Formula; Space group; Case; Functional; Remark; Result; experiment
SrNi₂Ga₅; Immm; -; PBEsol; -; "density of states within about 0.2 eV of the Fermi level 0.304 states/eV per atom; shear modulus (Hill average) 50.14 GPa; Young's modulus (Hill average) 125.0 GPa; Poisson's ratio (Hill average) 0.246; longitudinal speed of sound in a polycrystal 4.669 km/s; transverse speed of sound in a polycrystal 2.709 km/s"; -
HfFe₂; Fd-3m; -; LDA; -; "density of states within about 0.2 eV of the Fermi level 1.179 states/eV per atom; spin polarisation near the Fermi level -11.14 %; largest spin moment on one atom 1.532 μB"; -
UPdIn; P-62m; -; optB88-vdW+SOC; -; "density of states within about 0.2 eV of the Fermi level 1.873 states/eV per atom; largest spin moment on one atom 1.857 μB; largest orbital moment on one atom, in size 2.438 μB"; ordered moment 1.5 μB (for U)
Ag₂Cu₇; P-31m; -; mBEEF; -; density of states within about 0.2 eV of the Fermi level 0.274 states/eV per atom; -
Hf₄Co₂Cu; R-3m; -; PBEsol; -; density of states within about 0.2 eV of the Fermi level 1.018 states/eV per atom; -
Hf₂IrRhCo₂Ga₂; P-4m2; -; LDA; -; "density of states within about 0.2 eV of the Fermi level 0.625 states/eV per atom; spin polarisation near the Fermi level 4.96 %; largest spin moment on one atom 0.687 μB"; -
SrZnIn; C2/m; -; PBEsol; -; density of states within about 0.2 eV of the Fermi level 0.523 states/eV per atom; -
Cu3Au-type Pt₃Sn; -; strained +5.4% in shear between [110] and [001]; HSE06; -; "density of states within about 0.2 eV of the Fermi level 0.224 states/eV per atom; mean Fermi velocity 3.767 10⁵ m/s; energy relative to the unstrained cell 13.58 meV/atom; shear stress 4.859 GPa"; -
Ag₈Al; I4/mmm; same cell size and shape as Ag₈Pb; SOGGA11; doubtful; density of states within about 0.2 eV of the Fermi level 0.349 states/eV per atom; -
Ba₂TiTaO₆; Fm-3m; -; r2SCAN; -; density of states within about 0.2 eV of the Fermi level 0.226 states/eV per atom; -
PbIrF6; R-3; -; HLE17; -; "density of states within about 0.2 eV of the Fermi level 0.889 states/eV per atom; spin polarisation near the Fermi level -99.90 %; largest spin moment on one atom 0.680 μB"; -
Gd₂Rh₃Al; R-3m; at 7.5 GPa; PBEsol; -; "density of states within about 0.2 eV of the Fermi level 0.445 states/eV per atom; spin polarisation near the Fermi level -1.46 %; largest spin moment on one atom 6.801 μB"; -